DFT results

r2SCAN predicts that Bi2AlGa (space group P3m1) has a single-crystal elastic constant C33 of 94.88 GPa, a single-crystal elastic constant C44 of 20.08 GPa, a ν (Hill average) of 0.261, a longitudinal sound velocity v_l (polycrystalline) of 3.400 km s⁻¹, a polycrystalline transverse sound velocity of 1.934 km s⁻¹ and a Debye temperature from elastic constants of 201.3 K. PBE gives Ta2Se8I (space group I422) (+1.6% isotropic strain within the (001) plane) an a of 9.925 Å, a length of lattice vector c of 12.96 Å, a crystal density of 5.833 g/cm³, an average nearest-neighbor distance of 2.547 Å, a smallest first-neighbour distance of iodine of 3.389 Å and a distance from iodine to the furthest atom in its first coordination sphere of 3.389 Å. In the lab, unstrained Ta2Se8I (tetragonal, I422) shows a = 9.531, c = 12.824 Å (X-ray diffraction). PBEsol predicts that AlInNAs (space group Pmm2) has a DOS near E_F (about ±0.2 eV) of 0.231 states/eV per atom and an average band velocity magnitude at E_F of 7.295 10⁵ m/s. PBEsol predicts that Pb2SeTe (space group R-3m) has a crystal density of 8.374 g/cm³, an average nearest-neighbor distance of 3.101 Å, an a of 4.433 Å, a length of lattice vector c of 21.71 Å and a mean distance d_avg of the 6 nearest atoms from the Pb site of 3.136 Å. PBE gives high-temperature hexagonal CuCsCl3 (under 1.5 GPa) a mean atomic volume of 26 Å^3/atom. In experiments on CuCsCl3 (P6122) at ambient pressure, the volume is 26.94 Å³/atom (diffraction). PBEsol gives Ga5P2As2Sb (space group Imm2) a mean atomic volume of 23 Å^3/atom. PBEsol+U gives CoCdF4 (space group Cmmm) (opposite spins on successive (110) layers) (remark: doubtful: it includes the strain energy of another functional's geometry) an energy relative to the ferromagnetically initialized state of -1.31 meV per Co atom. HSE06@PBE gives rhombohedral AlLaO3 (+1% isotropic strain within the (11-20) plane) a calculated minimum direct energy gap of 5.450 eV. In experiments on unstrained AlLaO3 (R-3c), the band gap is 5.6 eV (single crystal, optical measurement). PBEsol predicts that NbV3C2N2 (space group Pmm2) has a crystal density of 6.672 g/cm³, an average nearest-neighbor distance of 2.079 Å, an a of 2.834 Å, a b of 5.366 Å, a length of lattice vector c of 4.874 Å and a mean distance d_avg of the 6 nearest atoms from the V site of 2.096 Å. PBE predicts that Al2O2Te (space group I4/mmm) has a formation energy from the elements of -1.6 eV per atom. PET-OMat-S (machine-learned potential) predicts that MnFeNaO4 (space group Imma) (remark: not the ground state) has a bulk elastic modulus of 120 GPa. LDA gives AuAg2Cl3 (space group P-3m1) (remark: doubtful) a DOS near E_F (about ±0.2 eV) of 0.053 states/eV per atom. r2SCAN gives rock-salt LiCl (space group Fm-3m) (+3% isotropic strain within the (110) plane) a total (electronic + ionic) dielectric constant of 17. In experiments on unstrained LiCl (Fm-3m), the static permittivity is 11.1. PBEsol predicts that an ultrathin sheet of MoNbS4 (uniaxially strained in-plane by +1.5%, normal to a shortest lattice vector) has a DOS near E_F (about ±0.2 eV) of 0.472 states/eV per atom, an energy difference ΔE with respect to the unstrained lattice of 2.231 meV atom⁻¹ and a uniaxial stress (tension positive) of 1.672 N/m. HSE06 gives AlYO3 (space group R-3c) a calculated bandgap of 6.8 eV. optB88-vdW gives NbBiTe4 (space group Imma) (-0.5% isotropic strain within the (010) plane) a mean atomic volume of 35 Å^3/atom.